Experiment gives SnSe2 (P-3m1) a volume of 25.73 Å³/atom (diffraction). Within BLYP, 1T-SnSe2 (space group P-3m1) (remark: it relaxed far from the starting structure) is found to have a volume per atom of 52.6 Å3/atom.
Experimentally, SnPdHf (F-43m) has a volume of 20.83 Å³/atom (diffraction). half-Heusler SnPdHf was studied in rev-vdW-DF2, where its volume per atom equals 21.0 Å3/atom.
perovskite ScGdO3 was studied in BEEF-vdW (remark: in its own antiferromagnetic order), where its magnetic moment per atom equals 0.00 Bohr magnetons per atom.
Within r2SCAN+D3, Ni3Si (space group Pm-3m) is found to have a magnetic moment per atom of 0.00 Bohr magnetons per atom.
Measurements on AsI3 (R-3) find a volume of 40.19 Å³/atom (diffraction). Within hybrid DFT (HSE06), AsI3 (space group No. 148) is found to have a volume per atom of 48.9 Å3/atom.
When EuSe (Fm-3m) is measured, the zone-centre TO phonon is 127 cm⁻¹ (face centered cubic). Within revPBE, rocksalt EuSe is found to have a TO phonon wavenumber at the Brillouin zone centre of 123 1/cm.
In the lab, NbC (Fm-3m) shows a volume of 11.16 Å³/atom (diffraction). rock-salt NbC (space group Fm-3m) was studied in DFT-PBEsol, where its volume per atom equals 11.0 Å3/atom.
CuBiOSe (space group No. 129) (on the r2SCAN structure) was studied in mTASK, where its computed smallest direct band-gap energy Eg,dir equals 1.12 eV.
Experimentally, InAs (F-43m) has a formation enthalpy of -58.6 kJ/mol, or -0.304 eV/atom (298 K). Within optB88-vdW, zinc-blende InAs (space group F-43m) is found to have a heat of formation of -0.23 eV per atom.
Experiment gives AlSrLiF6 (P-31c) a Young's modulus of 109 GPa (trigonal, 300 K). colquiriite-type AlSrLiF6 was studied in B3LYP, where its isotropic shear modulus equals 31.3 GPa, its Young's modulus of a randomly oriented polycrystal equals 80.2 GPa, its aggregate Poisson's ratio equals 0.282, its elastic constant C11 equals 100 GPa, its elastic constant C12 equals 36.5 GPa and its elastic constant C13 equals 44.0 GPa.
In experiments on Os2Sc (P63/mmc), a = 5.179, c = 8.484 Å (C14). hexagonal Laves phase Os2Sc was studied in DFT (LDA), where its length of lattice vector a equals 5.133 angstrom and its lattice parameter c equals 8.393 angstrom.
Within r2SCAN+D3, C15 Pt2Ho is found to have a heat of formation of -1.20 eV per atom.
As measured, Li (Im-3m) has a C44 of 9.6 GPa (single crystal). body-centered cubic Li was studied in vdW-DF-cx, where its elastic constant C33 equals 13.7 GPa, its elastic constant C44 equals 10.5 GPa and its elastic constant C66 equals 10.5 GPa.
Within RPBE, WOCl4 (space group I4) (remark: the highest polar mode's) is found to have a TO phonon wavenumber at the Brillouin zone centre of 1001 1/cm.
Sn3Hf5 (space group No. 193) was studied in DFT-PBEsol, where its heat of formation equals -0.45 eV per atom.
In the lab, In2Li2GeS6 (Cc) shows a band gap of 3.45 eV. Within revPBE, In2Li2GeS6 (space group No. 9) is found to have a computed band-gap energy of 2.17 eV.